Computed values

At the PBE level, rhombohedral Co₂CrTiSb₂ in R3m (remark: doubtful) shows a density of electronic states g(E) within roughly 0.4 eV on either side of the Fermi level of 0.520 states/eV per atom, a spin polarization near the Fermi level of 84.18 % and a maximum spin magnetic moment on a single atom of 3.152 Bohr magnetons.
According to r2SCAN+D3(BJ), monoclinic SnZrSe₂S₂ in P2/m ((2,2) superlattice) has a density of electronic states g(E) within roughly 0.4 eV on either side of the Fermi level of 0.130 states/eV per atom.
At the PBE level, monoclinic Cd₄AsPCl₂ in Pm ((2,2) superlattice) shows a density of electronic states g(E) within roughly 0.4 eV on either side of the Fermi level of 0.115 states/eV per atom.
At the PBE+D3(BJ) level, InGaPSb in P3m1 shows a density of electronic states g(E) within roughly 0.4 eV on either side of the Fermi level of 0.176 states/eV per atom.
At the PBEsol level, trigonal Pb₂CSn in P3m1 shows a density of electronic states g(E) within roughly 0.4 eV on either side of the Fermi level of 0.494 states/eV per atom.
According to LDA (VWN), tetragonal Eu₂SeTe in P4/mmm has a density of electronic states g(E) within roughly 0.4 eV on either side of the Fermi level of 0.875 states/eV per atom, a spin polarization near the Fermi level of 80.04 % and a maximum spin magnetic moment on a single atom of 6.780 Bohr magnetons.
According to PBE, trigonal MoCrN₂ in P3̄m1 (remark: doubtful) has a density of electronic states g(E) within roughly 0.4 eV on either side of the Fermi level of 0.686 states/eV per atom.
At the PBE level, monoclinic Zr₂TiHfN₄ in Cm ((1,1) superlattice) shows a density of electronic states g(E) within roughly 0.4 eV on either side of the Fermi level of 0.380 states/eV per atom.
In experiments on Co (cubic close-packed (fcc), nanocrystalline, Fm-3m), the ordered moment is 1.8 μB (film, 21.6 nm, for Co, 300 K, SQUID magnetometry). According to rSCAN, fcc cobalt has a density of electronic states g(E) within roughly 0.4 eV on either side of the Fermi level of 0.746 states/eV per atom, a spin polarization near the Fermi level of -66.03 % and a maximum spin magnetic moment on a single atom of 1.887 Bohr magnetons.
According to LDA, hexagonal GaV₂N in P6₃/mmc has a density of electronic states g(E) within roughly 0.4 eV on either side of the Fermi level of 0.761 states/eV per atom.
At the PBE level, Pb2CGe in R3m shows a density of electronic states g(E) within roughly 0.4 eV on either side of the Fermi level of 0.270 states/eV per atom.
At the TPSS level, orthorhombic CoFeB₂ in Pmn2₁ shows a density of electronic states g(E) within roughly 0.4 eV on either side of the Fermi level of 0.624 states/eV per atom and a maximum spin magnetic moment on a single atom of 1.325 Bohr magnetons.
According to PBE, orthorhombic CoTiSi in Pnma has a density of electronic states g(E) within roughly 0.4 eV on either side of the Fermi level of 0.758 states/eV per atom.
According to r²SCAN, orthorhombic AgCoFe₂ in Pmmm has a density of electronic states g(E) within roughly 0.4 eV on either side of the Fermi level of 0.634 states/eV per atom, a spin polarization near the Fermi level of -57.55 % and a maximum spin magnetic moment on a single atom of 2.973 Bohr magnetons.
According to PBEsol+SOC, NiPtFe2 in P4/mmm (1 + 1 superlattice) has a density of electronic states g(E) within roughly 0.4 eV on either side of the Fermi level of 0.852 states/eV per atom and a maximum spin magnetic moment on a single atom of 2.788 Bohr magnetons.
At the WC level, trigonal NiPdSeTe in P3m1 shows a density of electronic states g(E) within roughly 0.4 eV on either side of the Fermi level of 0.621 states/eV per atom.
At the RPBE level, alpha-hafnium shows a density of electronic states g(E) within roughly 0.4 eV on either side of the Fermi level of 0.927 states/eV per atom.
According to WC, tetragonal Zn₂Al₂Ni₃Mn in P4/mmm ((4,4) superlattice) has a density of electronic states g(E) within roughly 0.4 eV on either side of the Fermi level of 0.510 states/eV per atom, a spin polarization near the Fermi level of -15.79 % and a maximum spin magnetic moment on a single atom of 2.809 Bohr magnetons.
At the LDA level, Zn4SSeTe2 in P4mm shows a density of electronic states g(E) within roughly 0.4 eV on either side of the Fermi level of 0.219 states/eV per atom.
According to PBE, Os in P63/mmc has a density of electronic states g(E) within roughly 0.4 eV on either side of the Fermi level of 0.596 states/eV per atom, an isotropically averaged Drude plasma energy of 8.577 eV, an intraband plasma energy for polarisation parallel to the basal plane of 8.081 eV, an intraband plasma frequency ωp (E ∥ c) of 9.492 eV, an orientation-averaged ρλ product of 5.497 10⁻¹⁶ Ω m² and an in-plane ρλ product of 6.373 10⁻¹⁶ Ω m².
According to r²SCAN, orthorhombic WMoB₈ in Pmmn ((2,2) superlattice) has a density of electronic states g(E) within roughly 0.4 eV on either side of the Fermi level of 0.097 states/eV per atom.
According to LDA, hexagonal Nb₅TaC₆ in P6̄2m has a density of electronic states g(E) within roughly 0.4 eV on either side of the Fermi level of 0.465 states/eV per atom.
At the r²SCAN level, monoclinic WMoGe₂Si₂ in C2/m ((2,2) superlattice) shows a density of electronic states g(E) within roughly 0.4 eV on either side of the Fermi level of 0.136 states/eV per atom.
According to WC, orthorhombic NiPtSi₂ in Pmn2₁ (remark: doubtful: the average over energy may be far from the value at the Fermi level itself, and can even change the other way) has a density of electronic states g(E) within roughly 0.4 eV on either side of the Fermi level of 0.297 states/eV per atom.
According to r²SCAN, orthorhombic PtNiFe₄B₆ in Amm2 ((1,1) superlattice) (remark: doubtful: the average over energy may be far from the value at the Fermi level itself, and can even change the other way) has a density of electronic states g(E) within roughly 0.4 eV on either side of the Fermi level of 0.475 states/eV per atom and a spin polarization near the Fermi level of -28.61 %.
At the r2SCAN+rVV10 level, Mn2FeCoPt2Ni2 in P4mm (1 + 1 superlattice) shows a density of electronic states g(E) within roughly 0.4 eV on either side of the Fermi level of 0.623 states/eV per atom, a spin polarization near the Fermi level of -49.88 % and a maximum spin magnetic moment on a single atom of 3.761 Bohr magnetons.
According to PBEsol+SOC, orthorhombic WGeSi in Cmmm has a density of electronic states g(E) within roughly 0.4 eV on either side of the Fermi level of 0.200 states/eV per atom.
At the PBE+D3(BJ)-ATM level, tetragonal WTiO₄ in P4̄2₁m ((2,2) superlattice) shows a density of electronic states g(E) within roughly 0.4 eV on either side of the Fermi level of 0.509 states/eV per atom.
According to PW91, monoclinic MoReW₆ in P2/m ((2,2) superlattice) has a density of electronic states g(E) within roughly 0.4 eV on either side of the Fermi level of 0.622 states/eV per atom.
According to r²SCAN, orthorhombic Pd₂GeSi in Pmc2₁ has a density of electronic states g(E) within roughly 0.4 eV on either side of the Fermi level of 0.251 states/eV per atom.
At the r²SCAN level, orthorhombic ScLuLa₆ in Pmm2 ((2,2) superlattice) shows a density of electronic states g(E) within roughly 0.4 eV on either side of the Fermi level of 1.558 states/eV per atom.
According to PBEsol, monoclinic NiPdTe₂Se₂ in P2/m ((1,1) superlattice) has a density of electronic states g(E) within roughly 0.4 eV on either side of the Fermi level of 0.477 states/eV per atom.